Computed values

Within r²SCAN-L, a Sb(P) center (site 5 of 6) in AsNb3P3Ta (Cm) (1 in 12) is found to have a DOS within ~0.4 eV of EF of 0.262 states/eV per atom.
Sn substituting for Ga (site 1 of 3) in Y2Cu3InGa4 (C222) (1 in 12) was studied in r²SCAN+SOC (remark: doubtful: it includes the strain energy of another functional's geometry), where its substitution energy E_sub equals 0.40 eV.
Hf7ZrSi8 (Cm) was studied in optB88-vdW, where its DOS within ~0.4 eV of EF equals 0.282 states/eV per atom.
NbW4 (110) (C2/m) (12.7 Å film) was studied in r2SCAN, where its surface energy per unit area equals 3.70 J m⁻².
Within r²SCAN+rVV10, a sheet of CoITe (C2/m) (3 layers) is found to have an electron affinity χ of 4.37 eV.
Co8V (110) (I4/mmm) (15.7 Å film) was studied in PBEsol (remark: doubtful), where its DOS within ~0.2 eV of EF equals 1.222 states/eV per atom, its near-EF spin polarization equals -62.19 % and its largest atomic spin magnetic moment equals 1.583 Bohr magnetons.
AlHf2MgNi4 (10-10) (P-3m1) (10.7 Å film) was studied in N12, where its DOS within ~0.2 eV of EF equals 0.627 states/eV per atom.
Within HSE06, Cs2TeI6 (Fm-3m) is found to have a theoretical width of the largest electronic gap close to EF of 2.116 eV and a theoretical highest occupied to lowest unoccupied eigenvalue gap of 2.116 eV. In the lab, Cs2TeI6 (Fm-3m) shows an optical gap of 1.59 eV (UV-vis reflectance).
Ru4Sn6Y (001) (I-42m) (4.9 Å film) was studied in PBEsol (remark: doubtful), where its DOS within ~0.2 eV of EF equals 1.351 states/eV per atom.
A neutral V(O) center in Cs2F4O2Te (C2/m) (36-atom cell) was studied in B3LYP, where its theoretical width of the largest electronic gap close to EF equals 5.242 eV and its theoretical highest occupied to lowest unoccupied eigenvalue gap equals 5.242 eV.
The (100) surface of Sr2BeP2 (Cmc21) (3.9 Å film) was studied in r2SCAN, where its nearest-neighbor distance averaged over all atoms equals 2.346 angstrom, its z_max − z_min of the slab's atomic positions equals 4.557 angstrom and its smallest interatomic separation equals 1.956 angstrom.
FrK2NbO4 (I-42m) was studied in LDA, where its theoretical Eg (direct) equals 3.402 eV.
Within PET-OMat-S (machine-learned potential), MoSbTi2 (P4/mmm) is found to have a volume of 17.4 Å³/atom.
Mg3BeC2 (Pn-3m) was studied in RPA@r²SCAN, where its E_form equals 0.21 eV per atom.
Within HSE06, a neutral V(S) center in CuRb2S4Ta (Fddd) (32-atom cell) is found to have a theoretical width of the largest electronic gap close to EF of 2.571 eV and a theoretical highest occupied to lowest unoccupied eigenvalue gap of 2.571 eV.
NbTi2Zn3 (P4/mmm) was studied in r²SCAN+D3(BJ), where its DOS within ~0.2 eV of EF equals 0.851 states/eV per atom.